Computed values

PBE run on Ta3AlC2 in P63/mmc, -2.25% biaxial strain in the (0001) plane, other dimensions held finished: average nearest-neighbor distance = 2.282 Å, shortest bond length from Ta to its first coordination sphere = 2.168 Å, d_max from Ta to its first coordination shell = 2.194 Å
PBE run on GaZnYO4 in R3m (remark: without LO-TO splitting) finished: highest optical phonon frequency at Γ = 638 1/cm
PBE run on BiNaTe2 in I4_1/amd finished: CBM effective mass = 0.06 m_e
LDA run on In2NSb in P3m1, lattice fixed to that of In2NAs finished: electronic density of states near the Fermi level (within about 0.2 eV) = 0.295 states/eV per atom
PBEsol run on orthorhombic Ba2SiO4 in Pnma, +1.5% biaxial strain in the (010) plane finished: strain energy per atom = 2.852 meV atom⁻¹, average of the two in-plane principal stresses (tension taken as positive) = 2.115 GPa
PBE run on Sc4In3N7 in R-3m, R-3m order with 14% unlike pairs finished: calculated E_g^dir = 0.992 eV
PBE run on GeZrSi2O8 in I-4m2 (remark: without LO-TO splitting) finished: highest optical phonon frequency at Γ = 1016 1/cm
PBE0@PBE run on SrO (strontium oxide) in P6_3/mmc, input structure in space group P63/mmc finished: calculated bandgap = 5.49 eV [measured: SrO (Fm-3m): band gap = 5.7 eV]
MEAM (force field) run on TiN (titanium nitride), -2% strain applied along the [001] axis finished: strain energy per atom = 7.762 meV atom⁻¹, uniaxial tensile stress (negative in compression) = -13.44 GPa
SCAN run on CoNiCuAl in P4mm finished: magnetization M = 0.46 μB/atom
PET-OMAD-S (machine-learned potential) run on IrPd5GeSi2 in Amm2, +1.5% (010) biaxial strain finished: mean atomic volume = 14.4 Å³ per atom
PBE run on In4ZnMgO8 in F-43m finished: calculated bandgap = 1.53 eV
PBEsol run on orthorhombic SnAg3, +2.4% (001) biaxial strain finished: mean atomic volume = 18.5 Å³ per atom [measured: unstrained SnAg3 (Pmmn): volume = 18.49 Å³/atom (diffraction)]
PBE run on NbBiBa2O6 in Amm2 finished: mean atomic volume = 17.6 Å³ per atom
PBEsol run on B2NAs in P-4m2, +1% (110) biaxial strain, out-of-plane dimension fixed finished: calculated bandgap = 0.00 eV
MACE-MPA-0 (machine-learned potential) run on Ga3Au in Amm2, [010], [100] shear strain component = +4.5% finished: strain energy per atom = 0.815 meV atom⁻¹, shearing stress (τ) = 0.304 GPa
r²SCAN+D3(BJ) run on sulvanite-type copper tantalum selenide, +2.4% strain applied along the [111] axis finished: softest optical mode frequency at q = 0 (negative if unstable) = 74.11 1/cm, average ε_∞ = 6.747, directionally averaged long-wavelength refractive index = 2.598, birefringence Δn (n_e − n_o) = 0.024
PBEsol run on GaInAsSb in Pmm2, -1.5% (001) biaxial strain finished: strain energy per atom = 3.515 meV atom⁻¹, average of the two in-plane principal stresses (tension taken as positive) = -1.234 GPa
LDA run on WS2 (tungsten disulfide) in P6_3/mmc, +4.5% strain applied along the [1-100] axis finished: softest optical mode frequency at q = 0 (negative if unstable) = 29.85 1/cm
PBE+D3(BJ) run on W2S3Se in Pmm2, +1% strain applied along the [001] axis finished: mean atomic volume = 18.2 Å³ per atom
PBE run on PtZrS4, isolated sheet, uniaxially strained by +1.6% along a shortest lattice vector finished: in-plane transverse strain = -0.325 %
PBE run on K2TeBr6 (potassium hexabromotellurate) in Fm-3m, under an applied pressure of 2 GPa finished: reciprocal of the direction-averaged inverse hole effective mass = 1.516 m_e
GLLB-SC run on MoW3Se6Te2 in Pm, -2.4% (001) biaxial strain finished: reciprocal of the direction-averaged inverse hole effective mass = 0.616 m_e
WC run on HfSTe, isolated sheet, +1% in-plane biaxial strain (remark: without LO-TO splitting) finished: highest optical phonon frequency at Γ = 288 1/cm
PBEsol run on Al3GaO6 in R-3, +2% (0001) biaxial strain (remark: without LO-TO splitting) finished: highest optical phonon frequency at Γ = 675 1/cm
PBEsol run on Ge2Sb2O5 in P-3m1 (remark: doubtful: it includes the strain energy of another functional's geometry) finished: ΔH_f = -0.78 eV per atom
GLLB-SC run on cubic cesium lead bromide finished: CBM effective mass = 0.24 m_e
AM05 run on MnS (manganese(II) sulfide) in P4/nmm, under an applied pressure of 2 GPa finished: electronic density of states near the Fermi level (within about 0.2 eV) = 0.732 states/eV per atom, Fermi-surface average of v_F = 2.613 10⁵ m/s, spin polarisation in the vicinity of the Fermi level = -19.45 %, largest atomic spin magnetic moment = 1.173 μ_B [measured: MnS (Fm-3m) at ambient pressure: ordered moment = 4.54 μB (powder, for Mn, 4.2 K, neutron diffraction)]
PBE run on CaMgS2 in R-3m finished: mean atomic volume = 20.5 Å³ per atom
PBE0 run on TiSi2GeO8 in P-1 finished: calculated bandgap = 4.27 eV
PBE run on Zn2MgS3 in P3m1, under an applied pressure of 2 GPa finished: calculated E_g^dir = 2.341 eV
r²SCAN run on GaIn5N6 in R3 finished: mean atomic volume = 14.9 Å³ per atom